Computed values

Q: What does r2SCAN give for K$_{2}$Na$_{2}$MgZn$_{3}$P$_{4}$ (Fmm2)?
A: The highest Γ-point phonon frequency of the simulation cell is 342.0 cm^-1 and the energy relative to the composition-weighted average of KNaMg$_{2}$P$_{2}$ and KNaZn$_{2}$P$_{2}$ in their P4mm forms is -0.614 meV atom⁻¹.

Task: estimate the SG4 result for SrIr$_{3}$B$_{2}$ (P6/mmm).
Answer: wavenumber of the lowest-lying optical phonon at the Brillouin zone centre (negative if imaginary) 99.47 cm^-1

Q: What does HSE06 give for A15 Mo$_{3}$Sn?
A: The density of states within about 0.2 eV of the Fermi energy is 0.488 states/eV per atom.

Q: What does r2SCAN+D3(BJ) give for InGaSTe (P$\bar{3}$m1) (-1.5% biaxial strain in the (0001) plane) (remark: doubtful: differences from other cells or methods may come from unequal k-meshes, smearings or other settings; without LO-TO splitting)?
A: The highest-frequency Γ mode without LO–TO splitting is 290 cm^-1.

Q: What does PBEsol give for BeCd$_{2}$STe$_{2}$ (I$\bar{4}$m2)?
A: The density is 5.392 g/cc, the avg. NN distance r$_{NN}$ is 2.506 angstrom, the a is 4.189 angstrom, the c-axis lattice parameter is 18.29 angstrom and the ⟨d$_{NN}$⟩ (Be site, 4-fold coordination) is 2.471 angstrom.

In the lab, BaSrMo2O8 (alloy, I41/a) shows a band gap of 4.71 eV (nanostructure, UV-visible absorption).
Task: estimate the PBEsol result for BaSrMo$_{2}$O$_{8}$ (Pm) (+1.6% biaxial strain in the (100) plane, other dimensions held).
Answer: calculated band-gap energy 3.83 eV

Q: What does WC give for Na$_{2}$Fe$_{2}$OS$_{2}$ (I4/mmm)?
A: The E$_{f}$ is -0.93 eV per atom.

Task: estimate the SOGGA11 result for BaSiN$_{2}$ (I$\bar{4}$2d) (+2.4% biaxial strain in the (110) plane) (remark: without LO-TO splitting).
Answer: highest-frequency Γ mode without LO–TO splitting 991 cm^-1

Q: What does r2SCAN give for CaAuIn$_{2}$ (Cmcm)?
A: The E$_{f}$ is -0.64 eV per atom.

Task: estimate the LDA (VWN) result for SrNiF$_{6}$ (R$\bar{3}$m) (-4.5% biaxial strain in the (11-20) plane).
Answer: calculated band-gap energy 1.25 eV

Task: estimate the PBEsol result for ScTi$_{2}$B$_{4}$ (Immm).
Answer: average volume per atom 10.1 Å3/atom

Task: estimate the PBEsol result for MgYCu$_{2}$ (P6$_{3}$/mmc).
Answer: density of states within about 0.2 eV of the Fermi energy 0.758 states/eV per atom, Voigt–Reuss–Hill shear modulus 32.77 GPa, Hill Young's modulus E$_{H}$ 86.24 GPa, elastic tensor component C$_{11}$ 116.7 GPa, elastic tensor component C$_{12}$ 58.96 GPa and elastic tensor component C$_{13}$ 55.71 GPa

Q: What does PET-OMAD-S (machine-learned potential) give for tetragonal LaVO4 (I41/amd)?
A: The mean phonon thermal conductivity κ$_{ph}$ at a temperature of 300 K is 3.388 W/(m·K), the κ$_{ph}$(300 K) perpendicular to the c axis is 2.438 W/(m·K), the lattice thermal conductivity parallel to c (300 K) is 5.287 W/(m·K) and the κ$_{l}$,avg (300 K, no isotope scattering) is 3.392 W/(m·K).

Q: What does r2SCAN give for ruthenium monoboride (RuB) (P$\bar{6}$m2)?
A: The average volume per atom is 10.1 Å3/atom.

Task: estimate the PBEsol result for ScGa$_{3}$Se$_{4}$Te$_{2}$ (C2).
Answer: E$_{f}$ -0.53 eV per atom

Q: What does r2SCAN+D4 give for Li$_{3}$Te$_{2}$ (P$\bar{3}$m1)?
A: The average volume per atom is 23.4 Å3/atom.

Q: What does HSE06 give for Li$_{3}$VTe$_{4}$ (P$\bar{4}$3m)?
A: The calculated band-gap energy is 1.83 eV.

Task: estimate the vdW-DF3-opt2 result for B$_{2}$NP (P$\bar{4}$m2).
Answer: v$_{t}$ (polycrystal) 8.070 km/s and θ$_{D}$ from the mean sound velocity 1286 K

Q: What does r2SCAN give for Ga$_{3}$AlSbAs$_{3}$ (Pm)?
A: The average volume per atom is 24.2 Å3/atom.

Task: estimate the PBEsol result for AuIn$_{3}$As$_{2}$Te$_{2}$ (P$\bar{4}$m2) (at 8 GPa).
Answer: calculated band-gap energy 0.00 eV

Task: estimate the SevenNet-l3i5 (machine-learned potential) result for Pb$_{5}$S$_{3}$Te$_{2}$ (C2/m).
Answer: average volume per atom 30.2 Å3/atom

Q: What does r2SCAN give for CdIn$_{2}$SnO$_{6}$ (R3) (+3% uniaxial strain along [1-100])?
A: The average volume per atom is 12.9 Å3/atom.

Task: estimate the PBEsol result for CaCrF6 (R-3).
Answer: E$_{f}$ -3.04 eV per atom

Q: What does r2SCAN give for dititanium carbide (Ti$_{2}$C) (P$\bar{3}$m1)?
A: The density is 4.491 g/cc, the avg. NN distance r$_{NN}$ is 2.113 angstrom, the a is 3.059 angstrom, the c-axis lattice parameter is 4.915 angstrom and the ⟨d$_{NN}$⟩ (Ti site, 3-fold coordination) is 2.113 angstrom.